DFT results

| formula | space group | system | functional | remark | result | experiment |
|---|---|---|---|---|---|---|
| monoclinic Nb5Pt3Si8 | No. 6 | - | DFT (r2SCAN) | - | density of states within about 0.4 eV of the Fermi level 0.415 states/eV per atom | - |
| trigonal Hf3Mo2CrN6 | No. 156 | - | DFT (PBEsol) | not the ground state | volume 10.5 Å³ per atom | - |
| cubic perovskite KMnF3 | Pm-3m | on the lattice of RbMnF3 | DFT (PBEsol) | - | largest spin moment on one atom 4.482 μB | unstrained KMnF3 (perovskite, Pm-3m): ordered moment 5.1 μB (for Mn, neutron diffraction) |
| anatase titanium(IV) oxide | No. 141 | at p = 4 GPa | hybrid DFT (HSE06) | - | calculated band gap 3.54 eV | TiO2 (anatase, I41/amd) at ambient pressure: band gap 3.3 eV (approximate value) |
| InB7N8 | Cmm2 | - | PBE+D3(BJ) | doubtful | hole mass (harmonic mean over directions) 0.695 m_e | - |
| orthorhombic Eu2SnP2 | No. 72 | - | PBE+U | - | largest spin moment on one atom 6.720 μB | - |
| trigonal MoSiC2 | No. 156 | - | RPBE | - | density of states within about 0.4 eV of the Fermi level 0.407 states/eV per atom | - |
| monoclinic NbMoO4 | No. 12 | (010) biaxial strain, ε = +2.4% | DFT (PBEsol) | - | density of states within about 0.4 eV of the Fermi level 0.337 states/eV per atom; energy relative to the unstrained cell 16.02 meV/atom; mean in-plane stress, positive in tension 9.345 GPa | - |
| tetragonal MnGe3Se3Te | No. 123 | - | MACE-MPA-0 (machine-learned potential) | not the ground state | energy of formation -0.20 eV per atom | - |
| rhombohedral Cs2Zn3ZrF12 | No. 166 | - | PET-OMat-S (machine-learned potential) | - | lowest optical phonon at the zone centre (negative if imaginary) 28.21 cm⁻¹ | - |
| hexagonal HfSiC2 | No. 186 | - | DFT (PBEsol) | doubtful | mean electronic relative permittivity 12.88 | - |
| monoclinic TiGeSiO6 | No. 3 | (001) biaxial strain, ε = -2% | MACE-MPA-0 (machine-learned potential) | - | volume 16.7 Å³ per atom | - |
| rhombohedral ordered Mg0.5Cd0.5Sn0.5Ge0.5O3 | No. 146 | uniaxial strain ∥ [1-100]: +1% | DFT (r2SCAN) | - | mean electron mass 0.26 electron masses | - |
| orthorhombic Cd3CoSe2S2 | No. 38 | FM state | mBJ | - | net moment 0.38 μB per atom | - |
| cubic ordered BaZr0.5Ti0.5O3 | No. 225 | at p = 7.5 GPa | hybrid DFT (HSE06) | - | calculated band gap 3.94 eV | BaZr0.5Ti0.5O3 (alloy, Pm-3m) at ambient pressure: band gap 3.3 eV (diffuse reflectance) |
| hexagonal tungsten mononitride (WN) | No. 186 | uniaxial strain ∥ [0001]: +2% | DFT (PBEsol) | - | lattice constant a 5.639 Å; lattice constant c 5.854 Å; density 16.30 g/cm³; mean distance to the nearest neighbour 2.161 Å; shortest distance from W to its first shell of neighbours 2.156 Å; longest distance from W to its first shell of neighbours 2.228 Å | unstrained WN (phase not stated): density 15940 kg/m³ |